{"formula": "Pd3Ag3Sn2", "sg": "Pmm2", "xc": "MACE-MPA-0 (machine-learned potential)", "average volume per atom [A^3/atom]": 17.8}
{"formula": "Ag₃Co₃Sn₂", "sg": "#166", "xc": "PET-OMat-S (machine-learned potential)", "average volume per atom [A^3/atom]": 16.3}
{"formula": "Fe₇O₈", "sg": "#166", "case": "[0001] axis strained uniaxially by -4.5%", "xc": "PET-OMat-S (machine-learned potential)", "average volume per atom [A^3/atom]": 10.8}
{"formula": "BaO₆SrTi₂", "sg": "#107", "case": "[100] axis strained uniaxially by -2%", "xc": "PET-OMAD-S+D3(BJ) (machine-learned potential)", "average volume per atom [A^3/atom]": 11.8}
{"formula": "BiPtSb", "sg": "#146", "case": "ε_biax = -1.5% in the (0001) plane", "xc": "GGA-PBE", "average volume per atom [A^3/atom]": 25.1}
{"formula": "MoSSe₃W", "sg": "#31", "case": "ε_biax = +1% in the (010) plane", "xc": "PBE+D3(BJ)", "average volume per atom [A^3/atom]": 19.5}
{"formula": "CdCrSTe", "sg": "#156", "case": "[11̄00] axis strained uniaxially by -0.5%", "xc": "GGA-PBEsol", "average volume per atom [A^3/atom]": 21.0}
{"formula": "Ga₃LaN₆Sc₂", "sg": "#156", "xc": "GGA-PBEsol", "average volume per atom [A^3/atom]": 11.3}
{"formula": "O₄ScTa", "sg": "#115", "xc": "GGA-PBE", "average volume per atom [A^3/atom]": 10.8}
{"formula": "Co₈Si₃Tb", "sg": "#15", "xc": "GGA-PBE", "average volume per atom [A^3/atom]": 12.1}
{"formula": "Mg₃S₃Se₂Zn₂", "sg": "#160", "xc": "GGA-PBEsol", "average volume per atom [A^3/atom]": 22.5}
{"formula": "AgBr₂F₃Na₄", "sg": "#71", "xc": "PET-MAD-S 1.6+D3(BJ) (machine-learned potential)", "average volume per atom [A^3/atom]": 17.8}
{"formula": "MoO₃", "sg": "#33", "xc": "PET-MAD-S 1.6 (machine-learned potential)", "average volume per atom [A^3/atom]": 13.5, "experiment": "MoO3 (Pnma): volume 12.69 Å³/atom (diffraction)"}
{"formula": "AlLaNbO₆Pb", "sg": "#216", "case": "ε_biax = -1% in the (111) plane", "xc": "GGA-PBE", "average volume per atom [A^3/atom]": 12.2}
{"formula": "InNTi₂ MAX phase", "case": "at 6 GPa", "xc": "GGA-PBEsol", "average volume per atom [A^3/atom]": 13.5}
{"formula": "SnGeSi", "sg": "Imm2", "case": "+1.6% biaxial strain in the (100) plane", "xc": "CHGNet 0.3.0 (machine-learned potential)", "remark": "doubtful: it relaxed to a cell whose proportions differ from the given one's by over 8%", "average volume per atom [A^3/atom]": 26.7}
{"formula": "ordered Ge₀.₂₅Si₀.₇₅C", "sg": "#156", "case": "ε_biax = -1.5% in the (0001) plane", "xc": "PET-OMat-S (machine-learned potential)", "average volume per atom [A^3/atom]": 10.6}
{"formula": "Al₂GaN₂P", "sg": "#4", "case": "[100] axis strained uniaxially by +3%", "xc": "PET-OMAD-S (machine-learned potential)", "average volume per atom [A^3/atom]": 13.5}
{"formula": "ordered Zr₀.₆Ti₀.₄N", "sg": "#12", "xc": "GGA-PBEsol", "average volume per atom [A^3/atom]": 10.9}
{"formula": "zinc-blende BN", "xc": "GGA-PBEsol", "average volume per atom [A^3/atom]": 5.9, "experiment": "volume 5.91 Å³/atom (diffraction)"}
{"formula": "Ca2SrTi3O9", "sg": "Amm2", "xc": "GGA-PBEsol", "average volume per atom [A^3/atom]": 11.6}
{"formula": "MgO", "xc": "GGA-PBE", "average volume per atom [A^3/atom]": 9.6, "experiment": "volume 9.33 Å³/atom (298 K, diffraction)"}
{"formula": "gamma-GaSe", "sg": "#160", "case": "ε_biax = +3% in the (0001) plane", "xc": "PET-OMat-S+D3(BJ) (machine-learned potential)", "average volume per atom [A^3/atom]": 25.5, "experiment": "unstrained GaSe (P63/mmc): volume 24.24 Å³/atom (diffraction)"}
{"formula": "Co3Ni4Ag", "sg": "P2/m", "xc": "GGA-PBE", "average volume per atom [A^3/atom]": 11.8}